Calculated properties

We ran r²SCAN+rVV10 on TcCl4 (space group I4/mmm) and found that its V/N is 23 A^3/atom. Experimentally, TcCl4 (Pbca) has a volume of 24.69 Å³/atom (diffraction).

We ran r²SCAN+rVV10 on InI (space group Cmcm) and found that its V/N is 36 A^3/atom. Measurements on InI (Cmcm) find a volume of 37.35 Å³/atom (diffraction).

When TlC4O2F2 (space group P-1) is calculated with r²SCAN+rVV10, the V/N is 13 A^3/atom. Experiment gives it a volume of 13.59 Å³/atom (293 K, diffraction).

When Mn6GeSbO12 (space group R3) is calculated with r2SCAN, the V/N is 11 A^3/atom.

When NaCu3Te2 (space group R-3m) is calculated with HSE06+D3, the V/N is 19 A^3/atom.

We ran PBE on Ca4YSbAs2 (space group I4/mcm) and found that its V/N is 28 A^3/atom.

When Mn3RhSi (space group P21) is calculated with PBE, the V/N is 13 A^3/atom.

We ran PBE on ScCoGa (space group Pnma) and found that its V/N is 16 A^3/atom.

When K4CdP2 (space group R-3m) is calculated with r2SCAN, the V/N is 36 A^3/atom.

We ran r²SCAN+D4 on Si2I2Br3 (space group P-1) and found that its V/N is 38 A^3/atom.

We ran r²SCAN+rVV10 on KOsF6 (space group R-3) and found that its V/N is 14 A^3/atom. Experimentally, it has a volume of 15.14 Å³/atom (diffraction).

We ran r2SCAN on RbLiCu2S3 (space group P42/mmc) and found that its V/N is 20 A^3/atom.

When MnCrTe2I (space group Pnma) is calculated with r²SCAN+rVV10, the V/N is 27 A^3/atom.

We ran HSE06 on Cu3TaTe4 (space group P-43m) and found that its V/N is 27 A^3/atom.

We ran optB86b-vdW on PI3 (space group P63) and found that its V/N is 38 A^3/atom.

When Ca3La2Sb4 (space group P-3m1) is calculated with r²SCAN+rVV10, the V/N is 37 A^3/atom.